## Ir2S3 [Pbcn]
optB88-vdW results
lattice parameter a: 8.563 Å
lattice parameter b: 6.080 Å
unit cell dimension c: 6.218 Å

## gray As [R-3m]
r²SCANh results
remark: it relaxed far from the starting structure
mean atomic volume: 28.3 Å³ per atom
experiment: volume = 21.53 Å³/atom (diffraction)

## wurtz-kesterite Li₂Se₄SnZn
HSEsol results
enthalpy of formation: -0.93 eV/atom

## O₄Os [No. 15]
PET-MAD (a learned potential that was trained on r²SCAN), at its own relaxed structure and not DFT's results
enthalpy of formation: -1.01 eV/atom
experiment: formation enthalpy = -394.1 kJ/mol (yellow, 298 K)

## L21 AlNbNi₂
B3LYP results
magnetization M: 0.00 μ_B/atom

## bromargyrite (AgBr)
r²SCAN+D3 results
total (electronic + ionic) dielectric constant: 11.3
experiment: static permittivity = 13.1 (at 2 MHz)

## B₂CLuNi₂ [No. 139]
HSE06 results
characteristic Debye temperature Θ: 454 K
experiment: Debye temperature = 360 K (calorimetric, specific heat)

## half-Heusler CoHfSb
revPBE+D3 results
lattice parameter a: 5.984 Å
experiment: a = 6.04 Å